Within r2SCAN, the (100) surface of Mg5CdO6 (space group C2/m) (13.9 Å film) is found to have an ionisation energy of 4.6 eV.
Within HSE06@PBE, the (0001) facet of corundum-type Rh2O3 (9.3 Å thick) is found to have an ionisation energy of 6.0 eV.
The (11-20) facet of CaCdF4 (space group R-3m) (3.8 Å thick) was studied in HSE06@PBE, where its ionisation energy equals 9.2 eV.
The (010) facet of ordered GeS0.2Se0.4Te0.4 (space group Cm) (6.0 Å thick) was studied in optB88-vdW (remark: doubtful: the cell's symmetry or starting geometry may have kept it from a lower structure), where its ionisation energy equals 5.0 eV.
The (100) surface of PbSnSe2 (space group P4/nmm) (8.7 Å film) was studied in PBE, where its ionisation energy equals 4.5 eV.
A sheet of beta-GaS (space group P63/mmc) (1 layer) was studied in PBE+D3(BJ), where its ionisation energy equals 6.3 eV. Measurements on GaS (P63/mmc) find an ionisation energy of 6.5 eV.
Within LDA, a sheet of WSSe (space group P-3m1) (1 layer) (remark: doubtful) is found to have an ionisation energy of 6.0 eV.
Within optB88-vdW, the (010) surface of MgZnO2 (space group Cm) (8.3 Å film) is found to have an ionisation energy of 5.7 eV.
The (110) surface of zinc-blende GaAs (space group F-43m) (8.1 Å film) was studied in HSE06@PBE, where its ionisation energy equals 5.3 eV. Measurements on it find an ionisation energy of 5.56 eV (single crystal, (110) face, cleaved surface, photoelectric yield).
Within r2SCAN, the (100) facet of rutile (TiO2) (9.2 Å thick) is found to have an ionisation energy of 8.0 eV. Experiment gives TiO2 (P42/mnm) an ionisation energy of 8.2 eV ((110) face).
A free-standing 2D crystal of ordered AlSe0.5S0.5 (space group P-3m1) (2 monolayers) was studied in RPBE+D3, where its ionisation energy equals 5.6 eV.
Within PBE, the (10-10) facet of α-NaS (11.1 Å thick) is found to have an ionisation energy of 3.8 eV.
Within PBEsol, the (110) facet of behierite (BTaO4) (8.8 Å thick) is found to have an ionisation energy of 8.0 eV.
The (11-20) facet of PbCdSSe (space group R3m) (10.4 Å thick) was studied in PBE, where its ionisation energy equals 5.2 eV.
The (010) facet of ordered GeS0.5Te0.5 (space group Cm) (8.1 Å thick) was studied in PBE, where its ionisation energy equals 5.0 eV.
The (100) facet of YTaO4 (space group P21) (10.2 Å thick) was studied in PBE, where its ionisation energy equals 6.8 eV.
Within PBE0@PBE, the (001) facet of AlTaO4 (space group C2/m) (12.4 Å thick) is found to have an ionisation energy of 8.5 eV.
The (11-20) facet of B4 ZnO (6.6 Å thick) was studied in PBE, where its ionisation energy equals 6.1 eV. In experiments on ZnO (P63mc), the ionisation energy is 7.7 eV (hole-blocking layer, quoted as HOMO level).
The (11-20) facet of MgCd2S2Se (space group P3m1) (6.3 Å thick) was studied in PBE, where its ionisation energy equals 6.0 eV.
The (11-20) surface of CuPt-ordered In2AsSb (space group R3m) (8.9 Å film) was studied in PBEsol, where its ionisation energy equals 4.7 eV.
The (100) facet of CsCuO (space group Cmcm) (8.9 Å thick) was studied in PBEsol, where its ionisation energy equals 2.4 eV.
Within HSEsol, the (10-10) surface of NiAs-type MgTe (space group P63/mmc) (18.3 Å film) is found to have an ionisation energy of 6.1 eV.
The (110) facet of B2 CsI (9.6 Å thick) was studied in PBEsol, where its ionisation energy equals 4.9 eV. As measured, CsI (Pm-3m) has an ionisation energy of 6.45 eV (photoelectric threshold).
A free-standing 2D crystal of ordered SnSe0.5S1.5 was studied in PBE0@PBE, where its ionisation energy equals 7.4 eV.
Within PBEsol+D3, the (110) surface of 3C-SiC (space group F-43m) (12.3 Å film, hydrogen-capped) is found to have an ionisation energy of 5.0 eV.
A free-standing 2D crystal of Pt4Tl2Bi3I3 (space group Cm) (2 monolayers) was studied in PBE (remark: doubtful), where its ionisation energy equals 4.5 eV.
A free-standing 2D crystal of ordered GaSe0.75S0.25 (space group Cm) (2 monolayers) was studied in r2SCAN+D3(BJ) (remark: doubtful), where its ionisation energy equals 5.7 eV.
A free-standing 2D crystal of Pb3SnO4 (space group Pmm2) (1 ML) was studied in HSE06@PBE (remark: doubtful), where its ionisation energy equals 5.6 eV.
Within r2SCAN+D3(BJ), a free-standing 2D crystal of CdCl2 (space group R-3m) (5 monolayers) is found to have an ionisation energy of 8.3 eV.
The (010) surface of InGaAlAs3 (space group Imm2) (10.4 Å film) was studied in r2SCAN+D3(BJ), where its ionisation energy equals 5.2 eV.
The (100) facet of Ge2Si (space group C2/m) (5.9 Å layer with hydrogen surface passivation) was studied in PBEsol, where its ionisation energy equals 4.6 eV.
A sheet of 1T-PtS2 (space group P-3m1) (2 layers) was studied in rev-vdW-DF2, where its ionisation energy equals 5.8 eV.